At the r2SCAN level, Zr3Os4Zn (Im-3m) shows a bulk modulus B0 of 218 GPa.
According to r2SCAN, TiWO4 (P21) has a bulk modulus B0 of 230 GPa.
At the r²SCAN+rVV10 level, Ge1 La2 S1 (No. 123) shows a bulk modulus B0 of 70 GPa.
According to r2SCAN, C1 O2 P1 Sc1 Th2 (No. 160) has a bulk modulus B0 of 141 GPa.
At the r2SCAN level, Tc2MnB (Cmcm) shows a bulk modulus B0 of 231 GPa.
According to r2SCAN, La3TiBi5 (P63/mcm) has a bulk modulus B0 of 56 GPa.
Measurements on CrO2 (P42/mnm) find a bulk modulus of 235 GPa (powder, high-pressure X-ray diffraction). At the r²SCAN+U level, rutile-type chromium(IV) oxide shows a bulk modulus B0 of 244 GPa.
At the r2SCAN level, Ru4As3 (Pnma) shows a bulk modulus B0 of 203 GPa.
At the r2SCAN level, Al1 B3 Co1 H1 O8 (No. 42) shows a bulk modulus B0 of 253 GPa.
According to r2SCAN, ScCuZnP2 (P3m1) has a bulk modulus B0 of 106 GPa.
According to r2SCAN, Ba3Si2B6O16 (P-1) has a bulk modulus B0 of 87 GPa.
According to r2SCAN, CmCoAl (No. 74) has a bulk modulus B0 of 83 GPa.
At the r2SCAN level, Ca1 O2 V1 (No. 227) shows a bulk modulus B0 of 150 GPa.
At the r²SCAN+U level, K1 Ni2 O6 Sr2 (No. 5) shows a bulk modulus B0 of 113 GPa.
At the r2SCAN level, Ta13Ir12Cu2 (I4/mmm) shows a bulk modulus B0 of 277 GPa.
According to r2SCAN, Cu4 Hf1 Mg1 (No. 216) has a bulk modulus B0 of 133 GPa.